r²SCAN gives Ni<sub>2</sub>TlS<sub>2</sub> (I4/mmm, No. 139) an electronic DOS in a window of about ±0.4 eV centered on the Fermi energy of 0.877 states/eV per atom.
PET-OMAD-S (machine-learned potential) predicts that Zn<sub>2</sub>GeSiN<sub>4</sub> (Pc, No. 7) has an E<sub>form</sub> of -0.6 eV atom⁻¹.
LDA gives a neutral C interstitial in NbMoRu6 (P4/mmm) (under +2% of biaxial strain in the (001) plane, 32-atom cell, from the pure elements) (remark: doubtful: it includes the strain energy of another functional's geometry) a formation enthalpy of -1.5 eV.
HSE06@PBE gives a slab cut parallel to the (11-20) plane of InGaN<sub>2</sub> (film thickness ~8 Å, plane indexed on the ordered lattice, Y replacing the outermost In atoms) a computed band gap of 2.3 eV.
GGA-PBE gives Nb<sub>2</sub>CN (C2/m, No. 12) a cell length a of 10.45 Å, a unit cell dimension b of 3.146 Å, a length of lattice vector c of 5.477 Å, a calculated density of 7.942 g/cc, a ⟨d<sub>NN</sub>⟩ of 2.207 Å and a conventional unit cell angle β of 100.3 deg.
GGA-PBE predicts that GaAlO<sub>3</sub>(11-20) surface (R3c, No. 161) (slab thickness = 9.8 Å) has an electron affinity (EA) of 4.9 eV.
LDA gives the Hf<sub>Ge</sub>[0] defect in scheelite hafnium germanate (24 atoms per supercell) a computed largest energy gap near the Fermi level of 4.072 eV and a computed E<sub>gap</sub> (HOMO-LUMO) of 4.072 eV.
LDA gives a 2D sheet of 2H-tungsten(IV) telluride (P6<sub>3</sub>/mmc, No. 194) (4L) (remark: doubtful) a m<sub>h</sub>* (harmonic average over directions) of 1.018 mₑ.
GGA-PBEsol gives Al substituting for Cd in CsYCdSe3 (Cmcm) (16.7% Al) a computed largest energy gap near the Fermi level of 1.991 eV and a computed E<sub>gap</sub> (HOMO-LUMO) of 0.000 eV. Experimentally, CsYCdSe3 (Cmcm) has an optical gap of 2.54 eV (for light along the 11.1 Å axis, at an unstated temperature, by optical absorption, on a single crystal).
GGA-PBEsol predicts that HfZrCN(110) surface (P4/mmm, No. 123) (slab thickness = 4.6 Å) has an electronic DOS in a window of about ±0.2 eV centered on the Fermi energy of 0.343 states/eV per atom.
r²SCAN gives alpha-quartz silicon(IV) oxide(0001) surface (slab thickness = 9.1 Å) an electron affinity (EA) of 4.4 eV. In experiments on SiO2 (phase not stated), the electron affinity is 0.9 eV.
HSE06@PBE gives wurtzite aluminium arsenide(10-10) surface (slab thickness = 13.9 Å) a computed band gap of 2.1 eV. Experimentally, bulk AlAs (F-43m) has a band gap of 2.16 eV (298 K).